{"formula": "LiGaSbH", "sg": "P3m1, trigonal", "xc": "PBEsol+SOC", "calculated bandgap [eV]": 0.44}
{"formula": "Heusler TiCo₂Ge", "case": "with the lattice vectors of TiCo₂Si", "xc": "MS2", "total magnetic moment per atom [μB per atom]": 0.50, "experiment": "TiCo2Ge (Fm-3m): net moment = 0.497 μB/atom (roughly, at 2 K, by SQUID magnetometry, on a polycrystal)"}
{"formula": "AlB₄P₃As₂", "sg": "R3m, rhombohedral", "case": "at 1.5 GPa", "xc": "revPBE0", "calculated bandgap [eV]": 1.56}
{"formula": "K₂LiScI₆", "sg": "I4/m, tetragonal", "xc": "r2SCAN+D3(BJ)-ATM", "remark": "doubtful: it includes the strain energy of another functional's geometry", "ΔEf [eV per atom]": -1.73}
{"formula": "Zr₂Se", "sg": "P6₃/mmc, hexagonal", "xc": "HSE06", "ΔEf [eV per atom]": -1.05}
{"formula": "LaLuAg2Cu2Zn6", "sg": "Imm2", "case": "+1.6% biaxial strain in the (010) plane, other dimensions held", "xc": "HSE06", "calculated bandgap [eV]": 0.00}
{"formula": "Cs₂NaIrCl₆", "sg": "Fm-3m, cubic", "case": "+0.8% uniaxial deformation along [110]", "xc": "r2SCAN+D3(BJ)", "calculated minimum direct energy gap [eV]": 1.936}
{"formula": "CdO", "sg": "Fm-3m", "xc": "r²SCAN", "lattice constant a [Å]": 4.706, "ρ [g/cc]": 8.184, "average nearest-neighbour interatomic distance [Å]": 2.353, "shortest Cd–X distance (X in the first shell) [Å]": 2.353, "maximum distance from Cd to its first-shell neighbors [Å]": 2.353, "experiment": "a = 4.7 Å, density = 8.238 g/cm³ (monteponite, calculated from X-ray cell)"}
{"formula": "SnBr₂", "sg": "C2/m, monoclinic", "xc": "vdW-DF-cx", "remark": "without LO-TO splitting", "highest optical phonon frequency at Γ [cm^-1]": 156}
{"formula": "SrCaMgAsP", "sg": "Cmc2₁, orthorhombic", "xc": "LDA", "ΔEf [eV per atom]": -1.14}
{"formula": "Ti3Ir2PtAl3", "sg": "P-62m", "xc": "LDA", "calculated bandgap [eV]": 0.00}
{"formula": "Ti₂C", "sg": "P4₂/mnm, tetragonal", "xc": "MS-B86bl", "atomic volume [A^3/atom]": 13.3}
{"formula": "La₂Ni₃Si", "sg": "P-6m2, hexagonal", "xc": "HSE06", "calculated bandgap [eV]": 0.00}
{"formula": "CdCo₂P₂", "sg": "I4/mmm, tetragonal", "case": "+1.5% (100) biaxial strain, out-of-plane dimension fixed", "xc": "WC", "near-Fermi-level density of states (DOS, window half-width ≈ 0.2 eV) [states/eV per atom]": 0.665}
{"formula": "CdHfO₃", "sg": "R3c, rhombohedral", "xc": "MACE-MPA-0 (machine-learned potential)", "highest Gamma-point phonon wavenumber of the calculated cell [cm^-1]": 738.9}
{"formula": "LiInAs", "sg": "P-3m1, trigonal", "xc": "PBEsol+D3(BJ)", "ΔEf [eV per atom]": -0.39}